First-principles data

Crystal; Space group; System; Functional; Remark; Result; experimental value
Mn2TiMoO7; Cm, monoclinic; on the lattice of Mn2GeMoO7; DFT (PBEsol); -; maximum site-projected spin moment 3.784 μB; -
wurtzite beryllium telluride; -; -; DFT-LDA; -; "lowest optical phonon frequency at Γ (imaginary shown as negative) 66.95 1/cm; direction-averaged optical dielectric constant 7.536"; BeTe (zinc blende, F-43m): electronic permittivity = 7 (298 K, infrared reflection)
ordered In0.5Ga0.5As0.5Sb0.5; I-4m2, tetragonal; -; PBE0; doubtful: it includes the strain energy of another functional's geometry; energy relative to the Pmm2 ordering -0.206 meV per atom; -
3R-copper indium oxide; -; -; DFT (PBEsol); -; volume per atom 13.6 Å^3/atom; volume = 13.60 Å³/atom (diffraction)
SiGe2N4; P21/m, monoclinic; +4.5% shear strain between [001] and [010]; DFT (PBE); -; "average nearest-neighbor distance 1.787 angstrom; minimum first-shell coordination distance d_min of N 1.740 angstrom; maximum distance from N to its first-shell neighbors 1.872 angstrom"; -
LaLu2AlO6; P3m1; -; MACE-MPA-0 (machine-learned potential); -; volume per atom 12.8 Å^3/atom; -
PdSn4; Ccce, orthorhombic; -; DFT (PBEsol); doubtful; N(E) within ~0.2 eV of E_F 0.338 states/eV per atom; -
PbB2CGe; Ima2, orthorhombic; -; r2SCAN meta-GGA; -; N(E) within ~0.2 eV of E_F 0.151 states/eV per atom; -
CaY2CrO6; R-3, rhombohedral; -3% biaxial strain in the (0001) plane; DFT (PBE); -; "N(E) within ~0.2 eV of E_F 0.561 states/eV per atom; spin polarisation near the Fermi level 100 %; maximum site-projected spin moment 1.757 μB"; -
ordered Ga1.5Al0.5O3; R3, rhombohedral; -0.8% biaxial strain in the (0001) plane; r2SCAN meta-GGA; -; strain along the (0001) plane normal 0.513 %; -
tantalum(IV) selenide; -; nanosheet, on the lattice of VSe2; DFT (PBE); -; N(E) within ~0.2 eV of E_F 0.624 states/eV per atom; -
SnS2; Fd-3m; +1% uniaxial strain along [110]; HSEsol; -; calculated band gap 1.93 eV; SnS2 (P-3m1): band gap = 2.2 eV (n-type)